Computed values

Crystal & Symmetry & System & Functional & Calculated energy gap [eV] & measured \\
\hline
MoWS$_4$ & P$\bar{6}$m2 & under 1 GPa & DFT (LDA) & 0.65 & MoWS4 (alloy, P63/mmc) at ambient pressure: band gap 1.4 eV (photoluminescence at ambient conditions) \\
GeSiS$_2$Se$_2$ & C2 & under uniaxial strain of +1% in the [001] direction, other dimensions fixed & mBJ & 2.31 & - \\
MoCoSi & F-43m & - & WC & 0.00 & - \\
GeO$_2$ & C2/c & (001) in-plane biaxial strain of -0.5% & PBEsol+D3(BJ) & 3.50 & unstrained GeO2 (rutile, P42/mnm): optical gap 5.35 eV (direct-allowed transition) \\
Li$_2$CuClBr$_2$ & P3m1 & - & PBE+D3(BJ) & 2.18 & - \\
KNaNb$_2$O$_6$ & R3 & - & PBE0 & 6.14 & - \\
wurtzite ZnS & - & - & DFT-PBEsol & 1.93 & band gap 3.91 eV (2H, 2 K, gap at Gamma) \\
LaSbAl$_2$O$_6$ & R32 & - & DFT (LDA) & 1.56 & - \\